We ran PET-MAD-S 1.6 (machine-learned potential) on PbGeSi6 (P3m1, No. 156) and found that its volume is 22.7 Å³ per atom.
When Co4SnSb12 (Im-3, No. 204) is calculated with DFT-PBE, the magnetization M is 0.00 μB/atom.
When MgInGaO4 (Imma) is calculated with DFT (LDA), the volume is 11.5 Å³ per atom.
We ran Tersoff (force field) on 4H-germanium and found that its volume is 22.6 Å³ per atom. In the lab, Ge (Fd-3m) shows a volume of 22.64 Å³/atom (298 K, diffraction).